Calculated properties

GeSiO4 (space group Pmn21, No. 31), (1 0 0) face, 6.9 Å film by LDA => ionization potential 7.14 eV
CdAs (space group Pbca, No. 61), (0 1 0) face, 3.9 Å film by PBE+D3 => ionization potential 4.47 eV
WIrO4 (space group Cmmm, No. 65), (1 0 0) face, 9.8 Å film by PBEsol => density of states within about 0.2 eV of the Fermi level 0.600 states/eV per atom
In4TeSeS2 (space group P3m1), neutral Cu interstitial, under -1.5% of biaxial strain in the (0001) plane (on the ordered crystal's own axes), 32-atom cell, from the pure elements by PBE+D3(BJ) => defect formation energy 1.34 eV
HfSnS2Se2 (space group P2/m, No. 10), atomically thin sheet, 1 layer by PBE+D3(BJ) => cleavage energy 0.36 J/m²
wurtzite indium monoantimonide (space group P63mc, No. 186), (10-10) face, 12.0 Å film by PBE => electron affinity 3.71 eV [lab value: InSb (F-43m): electron affinity 4.59 eV]
tungsten(IV) selenide (space group P63/mmc, No. 194), neutral native Se interstitial, under -1.2% of biaxial strain in the (0001) plane, 24-atom cell, W-rich by r2SCAN (remark: doubtful: it includes the strain energy of another functional's geometry) => defect formation energy 6.28 eV
Si5C (space group I-4m2, No. 119), (1 0 0) face, 5.4 Å film, hydrogen-capped by PBEsol => surface energy relative to the bulk and H2 molecules -0.216 J/m²